compound	symmetry	system	experimental value	method	volume [Å3/atom]
wurtzite magnesia	-	-	MgO (Fm-3m): volume = 9.44 Å³/atom (diffraction)	rigid-ion Morse (force field)	12.1
ordered Si0.5Ge0.5	No. 164	+2.4% uniaxial strain parallel to [0001]	-	Tersoff (force field)	21.6
lanthanum aluminum germanide (LaAlGe)	No. 109	-	volume = 23.23 Å³/atom (diffraction)	DFT-PBEsol	22.8
Cu1 In1 Ni1	No. 107	-	-	BLYP	15.6
Al3 Cu1	No. 166	-	-	PET-OMAD-S (machine-learned potential)	14.7
EuGe2-type calcium disilicide	No. 164	-	volume = 22.25 Å³/atom (diffraction)	vdW-DF-C09	21.2
zinc-blende BP	F-43m	-	volume = 11.77 Å³/atom (diffraction)	DFT-PBEsol	11.5
MgCd2Te3	P3m1	-	-	DFT (LDA)	32.4
beta-PdCu	-	biaxial ε_∥ = -2.4%, (001) plane	unstrained PdCu (Pm-3m): volume = 13.34 Å³/atom (diffraction)	SevenNet-0 (machine-learned potential)	13.8
ordered Nb0.5Ta0.5N	No. 164	-	-	MACE-MPA-0 (machine-learned potential)	10.9
half-Heusler titanium nickel tin	-	-	volume = 17.44 Å³/atom (diffraction)	DFT (r2SCAN)	17.2
β-Sn	I41/amd	at 4.5 GPa	Sn (I41/amd) at ambient pressure: volume = 27.05 Å³/atom (diffraction)	GFN1-xTB (tight binding)	21.4
C15 LaNi2	-	-	volume = 16.29 Å³/atom (diffraction)	DFT-PBEsol	15.8
C2 Si1 W1	No. 156	-	-	DFT-PBEsol	11.5
ordered Mg0.5Hg0.5Se	No. 115	-	-	DFT (LDA)	26.9
hcp rhenium	-	P = 2 GPa	Re (P63/mmc) at ambient pressure: volume = 14.71 Å³/atom (diffraction)	EAM (force field)	14.6